Calculated properties

Within PET-MAD, Reuss's bound at 300 K, on a structure that the potential relaxed and DFT didn't, antifluorite magnesium silicide is found to have a K_0 of 54 GPa. In experiments on it, the bulk modulus is 55 GPa.
Within DFT-r2SCAN, hexagonal close-packed lutetium is found to have a K_0 of 48 GPa. In the lab, it shows a bulk modulus of 47.6 GPa (CRC handbook value).
Within DFT-HSE06, CsCl-type TmCd is found to have a K_0 of 63 GPa.
cubic perovskite barium zirconate was studied in DFT-r2SCAN, where its K_0 equals 163 GPa.
calcite-type iron carbonate was studied in LAK, Reuss's bound, as under hydrostatic pressure, where its K_0 equals 116 GPa. As measured, it has a bulk modulus of 117 GPa (siderite, 300 K).
Within r2SCAN0, Reuss's bound, as under hydrostatic pressure, KCN (Pmmn) is found to have a K_0 of 17 GPa. Experimentally, KCN (NaCl type, Fm-3m) has a bulk modulus of 14.3 GPa.
α-bismuth triborate was studied in rev-vdW-DF2, where its K_0 equals 47 GPa. When BiB3O6 (C2) is measured, the bulk modulus is 38 GPa (high-pressure powder XRD).
Within r2SCAN+D4, chalcopyrite copper indium telluride is found to have a K_0 of 51 GPa. Experimentally, it has a bulk modulus of 45.4 GPa.
Within AM05, scheelite calcium tungstate is found to have a K_0 of 76 GPa. When CaWO4 (I41/a) is measured, the bulk modulus is 76.5 GPa (scheelite, single crystal, 298 K, adiabatic).
Within revPBE, zirconium dodecaboride (Fm-3m) is found to have a K_0 of 227 GPa. In the lab, it shows a bulk modulus of 234 GPa (from elastic constants measured at low temperature).
Within optB86b-vdW, C14 TiCr2 is found to have a K_0 of 208 GPa. As measured, it has a bulk modulus of 159 GPa (C14).
Within BEEF-vdW, rutile magnesium fluoride (P42/mnm) is found to have a K_0 of 89 GPa. As measured, it has a bulk modulus of 101.6 GPa (rutile, isothermal, ultrasonic).
cubic sodium chlorate was studied in PBE0, where its K_0 equals 25 GPa. Experiment gives it a bulk modulus of 25.58 GPa (cubic, 298 K, adiabatic, from single-crystal constants, ultrasonic pulse).
orthorhombic cesium lead bromide was studied in DFT (LDA) (remark: it relaxed far from the starting structure), where its K_0 equals 20 GPa. As measured, it has a bulk modulus of 17.5 GPa (orthorhombic perovskite, 300 K, high-pressure synchrotron powder XRD).
Within vdW-DF3-opt2, rhodochrosite (manganese carbonate) is found to have a K_0 of 106 GPa. Experimentally, it has a bulk modulus of 107 GPa (calcite structure, powder, 300 K, high-pressure energy-dispersive XRD).
AlSb (F-43m) was studied in DFT-r2SCAN, where its K_0 equals 56 GPa. When AlSb (F-43m) is measured, the bulk modulus is 56 GPa.
Within revTPSS, copper (Fm-3m) is found to have a K_0 of 175 GPa. In the lab, Cu (Fm-3m) shows a bulk modulus of 137.3 GPa (fcc, 300 K, resonant ultrasound spectroscopy).
Within PBE, Reuss's bound, as under hydrostatic pressure, stibnite antimony trisulfide is found to have a K_0 of 11 GPa. In experiments on it, the bulk modulus is 26.9 GPa (pressure-volume equation of state).
B1 Fe1 O4 Pb1 (Pnma) was studied in revPBE+D3 (remark: D3 may have made this false), where its K_0 equals 69 GPa.
Within r2SCAN0, spinel Sn3N4 (Fd-3m) is found to have a K_0 of 214 GPa. As measured, Sn3N4 (Fd-3m) has a bulk modulus of 158 GPa (powder, high-pressure X-ray diffraction in argon).
CaIrO3 (Cmcm) was studied in DFT-r2SCAN, where its K_0 equals 180 GPa. As measured, CaIrO3 (Cmcm) has a bulk modulus of 180.2 GPa (powder, in situ x-ray diffraction under pressure).
rock-salt sodium fluoride (Fm-3m) was studied in r2SCAN+rVV10, where its K_0 equals 57 GPa. In experiments on NaF (Fm-3m), the bulk modulus is 48.2 GPa (298 K, adiabatic, from single-crystal elastic constants, ultrasonic).
Within DFT-PBE, RhSb3 (Im-3) is found to have a K_0 of 88 GPa. As measured, it has a bulk modulus of 95 GPa (skutterudite).
Within optB86b-vdW, PtAs2 (Pa-3) is found to have a K_0 of 144 GPa. In experiments on it, the bulk modulus is 224 GPa (cubic pyrite, powder, synchrotron X-ray diffraction in diamond anvil cell).
tetragonal CsPb2Br5 was studied in optB88-vdW, where its K_0 equals 19 GPa. When it is measured, the bulk modulus is 11.5 GPa (tetragonal layered, high-pressure diffraction).
Within r2SCAN, Reuss's bound, as under hydrostatic pressure, barium manganese fluoride (Cmc21) is found to have a K_0 of 53 GPa.
gadolinium orthoferrite (Pnma) was studied in revPBE+D3, under hydrostatic pressure, where its K_0 equals 169 GPa. As measured, it has a bulk modulus of 182 GPa (GdFeO3-type perovskite, isothermal, from high-pressure compression).
apatite calcium fluoride phosphate was studied in r2SCAN, Reuss's bound at 300 K, where its K_0 equals 88 GPa. Experimentally, it has a bulk modulus of 94 GPa (fluorapatite, mineral, ultrasonic).
Within optB86b-vdW, layered LiCoO2 (R-3m) is found to have a K_0 of 155 GPa. When it is measured, the bulk modulus is 149 GPa (powder, high-pressure X-ray diffraction).
TiBe12 (I4/mmm) was studied in r2SCANh, where its K_0 equals 131 GPa. As measured, it has a bulk modulus of 117 GPa (D2b).
FeAl2O4 (Fd-3m) was studied in HSE06+D3 (remark: D3 may have made this false; near a switch in D3), where its K_0 equals 217 GPa. In experiments on FeAl2O4 (Fd-3m), the bulk modulus is 211 GPa.
Zr2InC MAX phase was studied in r2SCAN+D3, where its K_0 equals 131 GPa. Experiment gives it a bulk modulus of 127 GPa (MAX phase).